We ran LDA on hcp cobalt metal [P63/mmc] and found that its net magnetic moment μ is 1.5 μ_B/atom. As measured, it has a saturation moment per atom of 1.71 μB (hcp).
When NaNiW2O8 [P-3m1] is calculated with r2SCAN, the net magnetic moment μ is 0.2 μ_B/atom.
When SrFeNO2 [P4/mmm] is calculated with r2SCAN, the net magnetic moment μ is 0.5 μ_B/atom.
We ran PBEsol on MnRuAs [P-62m] (at 4.5 GPa) and found that its net magnetic moment μ is 1.3 μ_B/atom. In experiments on MnRuAs (Fe2P type, P-62m) at ambient pressure, the saturation moment per atom is 1.3 μB.
We ran LDA on a two-dimensional structure of CoNiBr4 (isotropic in-plane strain of +0.75%) and found that its net magnetic moment μ is 0.8 μ_B/atom.
We ran PBE+rVV10L on Co3Pd3In2Bi2 [Pmm2] and found that its net magnetic moment μ is 0.3 μ_B/atom.
When Co2GaO4 [I41/amd] is calculated with r2SCAN, the net magnetic moment μ is 0.0 μ_B/atom.
When full-Heusler Co2FeSi is calculated with PBE, the net magnetic moment μ is 1.4 μ_B/atom. Experiment gives it a saturation moment per atom of 1.5 μB (L2_1, ordered bulk samples).
When RhCoAs [Pnma] is calculated with r2SCAN, the net magnetic moment μ is 0.3 μ_B/atom.
When Fe2AsO5 [I41/amd] (on the lattice of Fe2PO5) is calculated with PBE, the net magnetic moment μ is 0.0 μ_B/atom.
We ran PBE on Co2PtPd [Cmmm] (ferromagnetic (010) sheets with alternating magnetization) and found that its net magnetic moment μ is 0.0 μ_B/atom.
When triiron aluminide [Pm-3m] (pressure: 12 GPa) is calculated with PBEsol, the net magnetic moment μ is 1.7 μ_B/atom. In the lab, Fe3Al (Fm-3m) at ambient pressure shows a saturation moment per atom of 1.3 μB.
When Ruddlesden–Popper Sr3Co2O5Cl2 ((001) plane strained biaxially by +1%) is calculated with PBEsol (remark: doubtful), the net magnetic moment μ is 0.3 μ_B/atom.
We ran PBE on CuIn2Al3O8 [Cm] and found that its net magnetic moment μ is 0.0 μ_B/atom.
When tetragonal molybdenum(IV) oxide is calculated with LDA, the net magnetic moment μ is 0.5 μ_B/atom.
We ran PBEsol on La2ScRuO6 [P4/mmm] (pressure: 1.5 GPa) and found that its net magnetic moment μ is 0.1 μ_B/atom.
We ran r2SCAN on Li2IrMoO6 [R3] and found that its net magnetic moment μ is 0.1 μ_B/atom.
We ran r2SCAN on Li4CrMnO6 [C2/c] and found that its net magnetic moment μ is 0.4 μ_B/atom.
We ran SCAN on CrMnV2O8 [C2/m] and found that its net magnetic moment μ is 0.6 μ_B/atom.
When vanadium(IV) selenide [P-3m1] is calculated with LDA, the net magnetic moment μ is 0.0 μ_B/atom.
We ran PBE on shandite-type Co3Sn2S2 and found that its net magnetic moment μ is 0.1 μ_B/atom. In the lab, it shows a saturation moment per atom of 0.12 μB (shandite, single crystal, 5 K, VSM hysteresis loop with fit).
When SrCaTiMnO6 [Pmmm] is calculated with PBE, the net magnetic moment μ is 0.3 μ_B/atom.
When a sheet of NiO8Cl2 is calculated with PBE, the net magnetic moment μ is 0.2 μ_B/atom.
When CaMnBiBr [Pmm2] is calculated with HSE06 (remark: not the ground state), the net magnetic moment μ is 1.2 μ_B/atom.